Calculated properties

compound, symmetry, case, theory, remark, result, lab value
B20 iron monosilicide, -, +2% (111) biaxial strain, r²SCAN+rVV10, -, volume 11.0 Å³ per atom, -
EuGa4, #139, +4.5% (001) biaxial strain, LDA (VWN), doubtful, density of states within about 0.2 eV of the Fermi level 0.455 states/eV per atom; spin polarisation near the Fermi level 29.70 %, -
Ti5HfCN5, P3m1, -, PET-OMAD-S (machine-learned potential), -, bulk modulus 257 GPa, -
Ti3AlN4, #221, using the Sc3AlN4 cell parameters, WC, -, density of states within about 0.2 eV of the Fermi level 0.474 states/eV per atom; largest spin moment on one atom 0.000 μB, -
rock-salt InSe, Fm-3m, -, DFT (r2SCAN), -, density of states within about 0.2 eV of the Fermi level 0.482 states/eV per atom; mean Fermi velocity 8.463 10⁵ m/s, -
TaNbAl6, #65, -2.25% (010) biaxial strain, WC, -, "density of states within about 0.2 eV of the Fermi level 0.135 states/eV per atom; energy relative to the unstrained cell 18.15 meV/atom; mean in-plane stress, positive in tension -8.656 GPa", -
CuS (cupric sulfide), #131, at 20 GPa, DFT (PBE), without LO-TO splitting, highest zone-center phonon 414 cm⁻¹, "CuS (hexagonal covellite, P63/mmc): highest zone-centre phonon 471 cm⁻¹ (film, Raman spectroscopy)"
rock-salt tin monotelluride, #225, -, PW91, -, volume 32.7 Å³ per atom, volume 31.55 Å³/atom (diffraction)
ZnGeO2, #129, -, rVV10, -, formation energy -1.18 eV per atom, -
W2MoO9, #65, -, DFT (PBEsol), -, longest distance from W to its first shell of neighbours 1.907 Å, -
GeSi7, #215, -0.75% (001) biaxial strain, GW (G₀W₀@PBE), -, calculated band gap 0.79 eV, -
NaBaNbBiO6, F-43m, at 8 GPa, CHGNet 0.3.0 (machine-learned potential), -, volume 14.4 Å³ per atom, -
marcasite-type ruthenium diphosphide, #58, -, WC, -, electron effective mass 0.66 electron masses, -
Au2Cu2BiSb, #107, -, PET-OMat-S (machine-learned potential), -, formation energy -0.01 eV per atom, -
AuGaSTe, #160, -, PBE+D3(BJ), -, volume 25.5 Å³ per atom, -
Pb3C2Ge, #44, -, vdW-DF-C09, -, volume 23.1 Å³ per atom, -